Calculated properties

With PBE+U, we obtain for Ba2FeO7Sn2 in P-42_1m, tetragonal an average volume per atom of 19 Å³/atom.
With DFT-PBEsol, we obtain for B1 CHf (+1% biaxial strain in (001), no Poisson relaxation) a lowest Γ-point phonon frequency excluding acoustic modes (imaginary reported as negative) of 421.5 cm^-1.
Calculations on WSeTe in Cm (+0.8% biaxial strain in the (001) plane) with rVV10 yield a unit-cell parameter a of 28.53 Å, a lattice constant b of 3.500 Å, a c lattice constant of 5.992 Å, a density ρ of 8.873 g cm⁻³, an avg. NN distance r_NN of 2.641 Å and a minimum distance from Te to its nearest neighbors of 2.750 Å.
Calculations on C2GePb3 in P6_3mc, hexagonal with rev-vdW-DF2 (remark: doubtful: the average over energy may be far from the value at the Fermi level itself, and can even change the other way) yield a D(E) averaged from about 0.4 eV below to about 0.4 eV above E_F of 0.303 states/eV per atom.
With PET-OMAD-S (machine-learned potential), we obtain for Be2CdGe2 in P4/nmm, tetragonal a lowest Γ-point phonon frequency excluding acoustic modes (imaginary reported as negative) of -54.63 cm^-1.
Calculations on Ru4Pt2NiAl7 in P4mm with MACE-MPA-0 (machine-learned potential) yield a bulk modulus B of 197 GPa.
Calculations on a two-dimensional structure of Sb2SeTe2 (biaxially strained in plane by +1%) with DFT-PBEsol yield an E_vac − E_CBM of 4.5 eV.
Calculations on Bi2CTe in Cm, monoclinic with DFT-r2SCAN yield a D(E) averaged from about 0.2 eV below to about 0.2 eV above E_F of 0.130 states/eV per atom.
Calculations on ordered GaP0.5As0.5 in P-4m2, tetragonal with GFN1-xTB (tight binding) yield a stiffness matrix element C44 of 35.79 GPa, a VRH Poisson's ratio of 0.298, an estimated Vickers hardness (empirical correlation) of 4.456 GPa, a longitudinal wave velocity of the polycrystalline aggregate of 4.839 km/s, a transverse sound velocity v_t of the polycrystalline aggregate of 2.595 km/s and a θ_D from elastic constants of 302.3 K.
With PBE+U, we obtain for Ca4CrO6 in C2/c, monoclinic a formation energy from the elements of -3.0 eV atom⁻¹.
With DFT-PBEsol, we obtain for VSiC2 in P3m1 (remark: doubtful) a D(E) averaged from about 0.2 eV below to about 0.2 eV above E_F of 0.646 states/eV per atom.
With MACE-MPA-0 (machine-learned potential), we obtain for TiMoRu2 in P4/mmm a stiffness matrix element C44 of 107.8 GPa, a VRH Poisson's ratio of 0.322, a longitudinal wave velocity of the polycrystalline aggregate of 6.365 km/s, a transverse sound velocity v_t of the polycrystalline aggregate of 3.259 km/s and a θ_D from elastic constants of 445.5 K.
Calculations on InGaAsSb in Pmm2 with r²SCAN+rVV10 yield a calculated electronic band gap of 0.0 eV.
With r²SCAN+D4, we obtain for CeO6Th2 in Immm, orthorhombic (under uniaxial strain of +1.6% in the [001] direction, other dimensions fixed) (remark: doubtful) a hole effective mass (harmonic mean over directions) of 1.316 mₑ.
Calculations on Al7Cd in P4/mmm, tetragonal with PET-OMat-S (machine-learned potential) yield a stiffness matrix element C44 of 16.93 GPa.
Calculations on α-Zr in P63/mmc with PBEsol+SOC yield a D(E) averaged from about 0.2 eV below to about 0.2 eV above E_F of 1.020 states/eV per atom.
With LAK, we obtain for HfSi4Ta3 in Pmm2, orthorhombic a D(E) averaged from about 0.2 eV below to about 0.2 eV above E_F of 0.373 states/eV per atom.
Calculations on Ru2PtNi in P4/mmm (on the lattice of Fe2PtNi) with DFT-PBEsol yield a D(E) averaged from about 0.2 eV below to about 0.2 eV above E_F of 1.437 states/eV per atom, a mean carrier speed at the Fermi energy of 3.381 10⁵ m/s and a maximum atom-resolved spin moment of 0.000 μB.
With DFT-PBE, we obtain for ordered In0.5Al0.5P in P-4m2, tetragonal (-1% strain applied along the [110] axis) a lowest Γ-point phonon frequency excluding acoustic modes (imaginary reported as negative) of 100.6 cm^-1.
Calculations on KO2Sc in R-3m, rhombohedral (+1.5% strain applied along the [1-100] axis) with DFT-PBEsol yield a strain-induced change in total energy of 1.784 meV per atom and a uniaxial stress (tension positive) of 3.010 GPa.
Calculations on rock-salt NZr (+2% biaxial strain parallel to (001)) with DFT-PBE yield an average volume per atom of 13 Å³/atom. As measured, unstrained NZr (Fm-3m) has a volume of 11.99 Å³/atom (diffraction).
Calculations on rhombohedral Al4C3 in R-3m with PBE+D3(BJ) yield an average volume per atom of 11 Å³/atom. When it is measured, the volume is 11.42 Å³/atom (diffraction).
Calculations on L21 InMnNi2 (cell parameters taken from MnCu2In) with DFT (LDA) yield a net magnetic moment μ of 1.1 μB per atom. As measured, unstrained InMnNi2 (Fm-3m) has a saturation moment per atom of 1.143 μB (low-temperature magnetization).
Calculations on AlO3Sc in R32, rhombohedral (+0.75% biaxial strain parallel to (11-20)) with DFT-PBEsol (remark: doubtful) yield a hole effective mass (harmonic mean over directions) of 1.779 mₑ.